Computed values

| Formula | Symmetry | System | experiment | Theory | Remark | WF [eV] |
|---|---|---|---|---|---|---|
| CuAl4(0 0 1) surface | Immm, No. 71 | thickness t = 14.0 Å | - | revPBE | - | 3.86 |
| Hf2Al3(1 0 0) surface | Fdd2, No. 43 | thickness t = 4.7 Å | - | LDA | - | 4.30 |
| Mo2Ga5(1 0 0) surface | P4/mbm, No. 127 | thickness t = 9.1 Å | - | LDA | - | 4.52 |
| ordered Hf0.5Ti0.5GeSi(1 1 0) surface | F222, No. 22 | thickness t = 6.5 Å | - | PBE | - | 4.55 |
| CrWB2 | Amm2 | (010) surface, 7.6 Å film | - | PBE | doubtful | 4.64 |
| ZrV2CN2(11-20) surface | P3m1, No. 156 | thickness t = 9.1 Å | - | r²SCAN | - | 3.26 |
| body-centered tetragonal tin(1 1 0) surface | I4/mmm, No. 139 | thickness t = 10.0 Å | Sn (I41/amd): work function = 4.39 eV (mean of literature values) | PBE | - | 4.09 |
| Hf2Ge(1 0 1) surface | I4/mcm, No. 140 | thickness t = 4.1 Å | - | PBEsol | - | 3.83 |
| Ce2NiSi3 | P-6m2 | (11-20) surface, 6.0 Å film | - | PBEsol | - | 3.72 |
| CsCl-type RuTi(1 1 0) surface | - | thickness t = 8.7 Å | - | PBE | - | 4.57 |
| HfCoNiSi2(1 0 0) surface | I-4m2, No. 119 | thickness t = 3.7 Å | - | PBEsol | - | 4.43 |
| ordered Hf0.5Zr0.5(10-10) surface | R-3m, No. 166 | thickness t = 6.3 Å | - | PBE | - | 3.12 |
| AuTlSe2(1 0 0) surface | I-4m2, No. 119 | thickness t = 5.5 Å | - | r²SCAN | doubtful: the cells may differ in a second way, such as a distortion that only some of them made, so their differences needn't come from the stated change | 5.04 |
| ordered InSe0.5S0.5 | - | antimony dopant on a selenium site in a sheet, 11.1% Sb substitution | - | PBE | doubtful | 5.55 |
| Ti3NbCN3(11-20) surface | R3m, No. 160 | thickness t = 6.0 Å | - | r²SCAN | - | 3.42 |
| HfTi2N3 | I4/mmm | (110) surface, 6.5 Å film | - | PBEsol | - | 2.60 |
| germanium antimonide (GeSb) | Fm-3m, No. 225 | (0 0 1) slab, thickness t = 8.6 Å | - | LDA | - | 4.61 |
| B20 CoSi | P213 | (001) surface, 4.4 Å film | CoSi (P213): work function = 4.87 eV (polycrystal) | PBE | - | 4.49 |
| 1T-titanium diselenide | - | 2D slab, 4-layer | - | PBEsol | - | 5.40 |
| TaCu(10-10) surface | R-3m, No. 166 | thickness t = 4.8 Å | - | PBE | - | 4.20 |
| Cu3Au-type MnPt3(1 1 1) surface | - | thickness t = 11.2 Å | - | r²SCAN | - | 5.16 |
| iron diantimonide (FeSb2) | Pnnm, No. 58 | (0 0 1) slab, thickness t = 7.8 Å | - | r²SCAN | doubtful | 4.38 |
| indium monoselenide (InSe) | Pnnm, No. 58 | (0 1 0) slab, thickness t = 16.6 Å | InSe (R3m): work function = 4.5 eV ((001) face, XPS secondary-electron cutoff) | PBEsol | - | 4.27 |
| zirconium nitride (ZrN) | P6_3/mmc, No. 194 | (10-10) slab, thickness t = 10.9 Å | ZrN (Fm-3m): work function = 3.9 eV | PBEsol | - | 3.41 |